Ca2PbSi3O9 (No. 2), at a temperature of 300 K; DFT-r2SCAN; phononic part of the thermal conductivity 1.9 W m-1 K-1; isotopically pure lattice thermal conductivity 1.9 W m-1 K-1; lattice thermal conductivity κ_L for 100 nm grains 1.5 W m-1 K-1; lattice thermal diffusivity (D_lat) 0.86 mm²/s; isochoric heat capacity Cv 2.18 MJ/(m³ K); heat-capacity-weighted anharmonic linewidth-to-frequency ratio in percent 2.4
CaZn2N2 (No. 164), at a temperature of 300 K; DFT-r2SCAN; κ_L,a 10 W m-1 K-1; b-axis lattice thermal conductivity 10 W m-1 K-1; lattice thermal conductivity along the c axis 8.2 W m-1 K-1
ZnInGaSe2S2 (No. 5), at a temperature of 300 K; DFT-r2SCAN; phononic part of the thermal conductivity 8.0 W m-1 K-1; isotopically pure lattice thermal conductivity 8.1 W m-1 K-1; lattice thermal conductivity κ_L for 100 nm grains 3.7 W m-1 K-1; lattice thermal diffusivity (D_lat) 5.1 mm²/s; isochoric heat capacity Cv 1.57 MJ/(m³ K); heat-capacity-weighted anharmonic linewidth-to-frequency ratio in percent 1.2
Zn2Sn2As3P (No. 5), at a temperature of 600 K; r2SCAN+rVV10; phononic part of the thermal conductivity 8.3 W m-1 K-1; isotopically pure lattice thermal conductivity 8.4 W m-1 K-1; lattice thermal conductivity κ_L for 100 nm grains 3.8 W m-1 K-1; lattice thermal diffusivity (D_lat) 5.0 mm²/s; isochoric heat capacity Cv 1.68 MJ/(m³ K); heat-capacity-weighted anharmonic linewidth-to-frequency ratio in percent 2.5
PtS2 (R-3m), at 300 K; r2SCAN+rVV10; κ_L,a 160 W m-1 K-1; b-axis lattice thermal conductivity 160 W m-1 K-1; lattice thermal conductivity along the c axis 2.9 W m-1 K-1 [measured: PtS2 (P-3m1): thermal conductivity 85.6 W/(m K) (film, 4 nm, in the basal plane, 295 K, optothermal Raman)]
Zr2Pt2InSb (I-42d), at 300 K; DFT-r2SCAN; κ_L,a 13 W m-1 K-1; b-axis lattice thermal conductivity 13 W m-1 K-1; lattice thermal conductivity along the c axis 12 W m-1 K-1
alpha-Al2O3, at a temperature of 600 K; DFT-r2SCAN; κ_L,a 15 W m-1 K-1; b-axis lattice thermal conductivity 15 W m-1 K-1; lattice thermal conductivity along the c axis 16 W m-1 K-1
AgCu2NbSe4 (No. 111), at a temperature of 300 K; r2SCAN+rVV10; phononic part of the thermal conductivity 4.0 W m-1 K-1; isotopically pure lattice thermal conductivity 4.1 W m-1 K-1; lattice thermal conductivity κ_L for 100 nm grains 2.0 W m-1 K-1; lattice thermal diffusivity (D_lat) 2.5 mm²/s; isochoric heat capacity Cv 1.63 MJ/(m³ K); heat-capacity-weighted anharmonic linewidth-to-frequency ratio in percent 2.0
WMoSe2S2 (No. 156), at a temperature of 600 K; r2SCAN+rVV10; phononic part of the thermal conductivity 27 W m-1 K-1; isotopically pure lattice thermal conductivity 29 W m-1 K-1; lattice thermal conductivity κ_L for 100 nm grains 14 W m-1 K-1; lattice thermal diffusivity (D_lat) 13 mm²/s; isochoric heat capacity Cv 2.08 MJ/(m³ K); heat-capacity-weighted anharmonic linewidth-to-frequency ratio in percent 0.48
FeRuO4 (No. 109), at a temperature of 300 K; r2SCAN+U; phononic part of the thermal conductivity 15 W m-1 K-1; isotopically pure lattice thermal conductivity 15 W m-1 K-1; lattice thermal conductivity κ_L for 100 nm grains 9.1 W m-1 K-1; lattice thermal diffusivity (D_lat) 5.1 mm²/s; isochoric heat capacity Cv 2.95 MJ/(m³ K); heat-capacity-weighted anharmonic linewidth-to-frequency ratio in percent 1.7
VO(OH)2 (C2/c), at 600 K; r2SCAN+U+rVV10; phononic part of the thermal conductivity 8.5 W m-1 K-1; isotopically pure lattice thermal conductivity 8.5 W m-1 K-1; lattice thermal conductivity κ_L for 100 nm grains 6.8 W m-1 K-1; lattice thermal diffusivity (D_lat) 2.3 mm²/s; isochoric heat capacity Cv 3.72 MJ/(m³ K); heat-capacity-weighted anharmonic linewidth-to-frequency ratio in percent 3.3
triclinic Mg2V2O7, at a temperature of 300 K; DFT-r2SCAN; phononic part of the thermal conductivity 2.5 W m-1 K-1; isotopically pure lattice thermal conductivity 2.5 W m-1 K-1; lattice thermal conductivity κ_L for 100 nm grains 2.2 W m-1 K-1; lattice thermal diffusivity (D_lat) 1.0 mm²/s; isochoric heat capacity Cv 2.48 MJ/(m³ K); heat-capacity-weighted anharmonic linewidth-to-frequency ratio in percent 3.9